Simulation summary

SrSi2-type BaSi₂ / GGA-PBEsol / atomic volume 24.9 Å^3/atom [experimental value: BaSi2 (P-3m1): volume 25.20 Å³/atom (diffraction)]
NbAu₅ [P2/m, monoclinic] / HSE / atomic volume 17.6 Å^3/atom
Ti₂Ni [I4/mcm, tetragonal] / r²SCAN / atomic volume 14.7 Å^3/atom [experimental value: Ti2Ni (Fd-3m): volume 15.11 Å³/atom (diffraction)]
Co₂PdAl₃ [P4/mmm, tetragonal] / r²SCAN / atomic volume 12.3 Å^3/atom
Ta₂RuAl₃ [P6₃/mmc, hexagonal] / GGA-PBEsol / atomic volume 15.1 Å^3/atom
CaLaAl₂Si₂ [C2/m, monoclinic] / r²SCAN / atomic volume 22.8 Å^3/atom
Sb₂CuCS₂ [Cm, monoclinic] / GGA-PBEsol / atomic volume 18.3 Å^3/atom
Mn2Cr3AlSe8 [R-3m] / r²SCAN / atomic volume 21.7 Å^3/atom
AgInS₂O₈ [C2/m, monoclinic] / GAM / atomic volume 14.4 Å^3/atom
Ir₆Zn₃Al₂Ga [Cmmm, orthorhombic] / r2SCAN+SOC / atomic volume 13.5 Å^3/atom
BaCaSr₂Zn₂Bi₄ [Cm, monoclinic] / HSE / atomic volume 34.2 Å^3/atom
CaMgAuIn [C2/m, monoclinic] / r2SCAN+SOC / atomic volume 23.6 Å^3/atom
Ta2Pd4Ag2Hg [Cm] / GGA-PBEsol / atomic volume 15.9 Å^3/atom
Al₃In₅O₁₂ [Imm2, orthorhombic] / GGA-PBEsol / atomic volume 11.7 Å^3/atom
Y3AsS2 [P-3m1] / r²SCAN / atomic volume 22.3 Å^3/atom
HT-TiPtGe [Pnma] / r²SCAN / atomic volume 15.6 Å^3/atom
Ta₄Re₂MoIr [Pmmm, orthorhombic] / HSE / atomic volume 16.2 Å^3/atom
Zn₂NI [Pnma, orthorhombic] / GGA-PBEsol / atomic volume 19.3 Å^3/atom
GeSiC [I4₁md, tetragonal] / PET-OMat-S (machine-learned potential) / atomic volume 14.3 Å^3/atom
Pt [Fm-3m] / r²SCAN / atomic volume 15.3 Å^3/atom [experimental value: volume 15.09 Å³/atom (diffraction)]
Ti₃Pd₇ [C2/m, monoclinic] / r²SCAN / atomic volume 14.9 Å^3/atom
Nb₅Pd₄As₄ [I4/m, tetragonal] / MACE-MPA-0 (machine-learned potential) / atomic volume 16.0 Å^3/atom [experimental value: volume 15.89 Å³/atom (diffraction)]
MnCuIn₂ [P4/mmm, tetragonal] / HISS (remark: doubtful: it relaxed to a cell whose proportions differ from the given one's by over 8%) / atomic volume 18.9 Å^3/atom
MoWCrPdN [Pmmm, orthorhombic] / r²SCAN / atomic volume 12.9 Å^3/atom